Q: What does PBE+D3 give for Sb2STe2 (space group R3m, no. 160) (P = 1.5 GPa) (remark: without LO-TO splitting)?
A: The highest optical phonon frequency at Γ is 209 cm-1.

Task: estimate the PET-OMat-S (machine-learned potential) result for Ge7C5 (space group R3, no. 146) (remark: without LO-TO splitting).
Answer: highest optical phonon frequency at Γ 835 cm-1

Q: What does GFN1-xTB (tight binding) give for wurtzite SiGe (space group P63mc) (+1.2% biaxial strain in the (0001) plane) (remark: without LO-TO splitting)?
A: The highest optical phonon frequency at Γ is 324 cm-1.
In experiments on Si0.5Ge0.5 (diamond-type random alloy, Fd-3m), the highest zone-centre phonon is 490 cm⁻¹ (film, 300 K, Raman scattering).

Task: estimate the GGA-PBEsol result for CsAg2In2As3 (space group P-4m2, no. 115) ((001) biaxial strain, ε = -0.75%) (remark: without LO-TO splitting).
Answer: highest optical phonon frequency at Γ 189 cm-1

Q: What does GGA-PBE give for BaPb2Bi2 (space group P-3m1, no. 164) (remark: without LO-TO splitting)?
A: The highest optical phonon frequency at Γ is 83 cm-1.

Task: estimate the GGA-PBE result for wurtzite silicon carbide ((0001) biaxial strain, ε = +1%) (remark: without LO-TO splitting).
Answer: highest optical phonon frequency at Γ 809 cm-1
When unstrained SiC (3-layer polytype, F-43m) is measured, the highest zone-centre phonon is 795 cm⁻¹ (Raman).

Q: What does GGA-PBE give for Ge11Si (space group Cm, no. 8) (remark: without LO-TO splitting)?
A: The highest optical phonon frequency at Γ is 364 cm-1.

Task: estimate the PET-OMat-S (machine-learned potential) result for ordered Hf0.5Zr0.5O2 (space group P-4m2, no. 115) ((001) biaxial strain, ε = +1.5%) (remark: without LO-TO splitting).
Answer: highest optical phonon frequency at Γ 617 cm-1

Q: What does SevenNet-l3i5 (machine-learned potential) give for rhombohedral bismuth (P = 4.5 GPa) (remark: without LO-TO splitting)?
A: The highest optical phonon frequency at Γ is 88 cm-1.
In the lab, Bi (rhombohedral, R-3m) at ambient pressure shows a highest zone-centre phonon of 90 cm⁻¹ (single crystal, 300 K, Raman scattering).

Task: estimate the GGA-PBEsol result for NbP (niobium phosphide) (space group P6_3/mmc, no. 194) (remark: without LO-TO splitting).
Answer: highest optical phonon frequency at Γ 419 cm-1
When NbP (I41md) is measured, the highest zone-centre phonon is 391 cm⁻¹ (single crystal, Raman at room temperature).

Q: What does GGA-PBEsol give for BaCO3 (barium carbonate) (space group R3m, no. 160) (remark: without LO-TO splitting)?
A: The highest optical phonon frequency at Γ is 1402 cm-1.
Experiment gives BaCO3 (Pnma) a highest zone-centre phonon of 1520 cm⁻¹ (unpolarised Raman).

Task: estimate the GGA-PBE result for TiMoN2 (space group P-6m2, no. 187) (remark: without LO-TO splitting).
Answer: highest optical phonon frequency at Γ 579 cm-1

Task: estimate the vdW-DF2 result for CuInSe2 (copper indium diselenide) (space group P-4m2, no. 115) (P = 1 GPa) (remark: without LO-TO splitting).
Answer: highest optical phonon frequency at Γ 185 cm-1
In the lab, CuInSe2 (I-42d) at ambient pressure shows a highest zone-centre phonon of 212 cm⁻¹ (unpolarised far-infrared reflectivity).

Q: What does PET-OMat-S (machine-learned potential) give for Nb6CN5 (space group P2/m, no. 10) (remark: without LO-TO splitting)?
A: The highest optical phonon frequency at Γ is 696 cm-1.

Task: estimate the GGA-PBEsol result for Nb2TiRe (space group P2/m, no. 10) ((001) biaxial strain, ε = -2.4%) (remark: without LO-TO splitting).
Answer: highest optical phonon frequency at Γ 257 cm-1

Q: What does GGA-PBEsol give for K3Cl2Br (space group I4/mmm, no. 139) (+3% strain applied along the [110] axis) (remark: without LO-TO splitting)?
A: The highest optical phonon frequency at Γ is 148 cm-1.